Computed values

We ran DFT-LDA on a neutral vacancy on the Te sublattice (next to 3 W) in WNbTe4 (space group P-6m2, hexagonal) (24-atom cell, from the pure elements) (remark: doubtful: it includes the strain energy of another functional's geometry) and found that its E_f is 3.8 eV.
When the (100) surface of SrCu2Sb2 (space group P4/nmm) (6.8 Å film) is calculated with r²SCAN, the workfunction is 4.1 eV.
When a neutral vacancy on the Zr sublattice in rocksalt ZrN (space group Fm-3m, cubic) (32-atom cell, N-rich) is calculated with revPBE (remark: doubtful: it includes the strain energy of another functional's geometry), the E_f is -0.8 eV.
We ran SevenNet-l3i5 (machine-learned potential) on Sn2HfGeO8 (space group P-1, triclinic) and found that its S-wave velocity of the polycrystalline material is 3.606 km s⁻¹ and its Debye temperature (elastic) is 524.4 K.
When YTh (space group P4/mmm) is calculated with DFT-LDA, the D(E) averaged from about 0.4 eV below to about 0.4 eV above E_F is 1.514 states/eV per atom.
We ran GGA-PBE on Zn5MgO6 (space group Cm, monoclinic) and found that its cell parameter a is 11.99 Å, its length of lattice vector b is 3.294 Å and its cell length c is 7.761 Å.
When W3GeSi5 (space group Fmm2, orthorhombic) is calculated with GGA-PBE, the formation energy from the elements is -0.3 eV atom⁻¹.
We ran GGA-PBE on PdPtGeSi (space group Pmn2_1, orthorhombic) and found that its D(E) averaged from about 0.4 eV below to about 0.4 eV above E_F is 0.277 states/eV per atom.
When the (1 1 0) face of B2 FeCo (space group Pm-3m, cubic) (10.1 Å film) is calculated with GGA-PBE, the workfunction is 4.8 eV.
When a sheet of Sn5MgO6 (space group Pmm2, orthorhombic) (1 layer) is calculated with PBEsol+D3 (remark: doubtful), the ionization energy is 5.3 eV.
In the lab, BN (hexagonal, P63/mmc) shows a band gap of 5.9 eV (monolayer, 298 K, approximate value). When a sheet of BN (space group Fmm2) (5 layers) is calculated with PBE0@PBE, the calculated band-gap energy is 5.7 eV.
We ran r²SCAN on the (010) surface of TaNbAl6 (space group C2/m) (3.8 Å film) and found that its E_surf is 2.2 J/m^2.
We ran GGA-PBEsol on Si5GeC6 (space group P31m, trigonal) and found that its GeC–SiC mixing energy (P-6m2 endmembers as reference) is -0.171 meV/atom.
When a neutral La antisite on the Y site in Ni2YLaC4 (space group Pmm2, orthorhombic) (32-atom cell, from the pure elements) is calculated with GGA-PBEsol (remark: doubtful: it includes the strain energy of another functional's geometry), the E_f is 0.1 eV.
In the lab, HfSe2 (P-3m1) shows a smallest direct gap of 2.02 eV (1T, reflectivity). We ran GLLB-SC on CdI2-type HfSe2 and found that its calculated smallest valence-to-conduction band gap at the same k-point is 2.014 eV.
When the (1 0 0) face of Pt2Mo-type Ni2V (6.2 Å film) is calculated with GGA-PBE (remark: doubtful: it includes the strain energy of another functional's geometry), the E_surf is 2.8 J/m^2.
In experiments on ZrO2 (monoclinic, P21/c), the mean surface energy is 1.9 J/m² (surface enthalpy, derived from experimental data). When the (110) surface of anatase-type ZrO2 (space group I41/amd) (7.1 Å film) is calculated with RPBE (remark: doubtful: it includes the strain energy of another functional's geometry), the E_surf is 1.4 J/m^2.
When the (0 1 0) face of BiCuS2 (space group Pnma, orthorhombic) (5.8 Å film) is calculated with GGA-PBEsol, the average nearest-neighbour interatomic distance is 2.314 Å, the slab thickness between the outermost nuclei is 4.076 Å and the minimum atomic pair distance r_min is 2.136 Å.
When Ga4SeS3 (space group P3m1, trigonal) (under -2.4% of biaxial strain in the (0001) plane) is calculated with PBE+D3(BJ), the cell parameter a is 3.546 Å and the cell length c is 15.81 Å.
When a (110) film of AlSb (about 8 Å thick) is calculated with PBEsol+D3(BJ), the D(E) averaged from about 0.2 eV below to about 0.2 eV above E_F is 0.400 states/eV per atom.
When CdZn2MgO4 (space group Pm, monoclinic) is calculated with WC, the direction-averaged hole mass m_h (harmonic mean) is 0.534 m_e and the MgZn3O4–MgCd3O4 mixing energy (Pm endmembers as reference) is 19.88 meV/atom.
We ran GGA-PBE on the (110) surface of NbPt2Al3 (space group Pmc21) (3.7 Å film) (remark: doubtful) and found that its D(E) averaged from about 0.2 eV below to about 0.2 eV above E_F is 0.393 states/eV per atom.
When a Li dopant on a Cu site in CuAl2 (space group P-3m1, trigonal) (under +2% of biaxial strain in the (0001) plane ({111} on the underlying cubic axes), 1 in 9) is calculated with PET-OMAD-S (machine-learned potential), the substitution energy is 0.0 eV.
When GaAlIn2P2As2 (space group C2, monoclinic) is calculated with PBE+D3 (remark: doubtful: it includes the strain energy of another functional's geometry), the InGaPAs–InAlPAs mixing energy (I212121 endmembers as reference) is 1.324 meV/atom.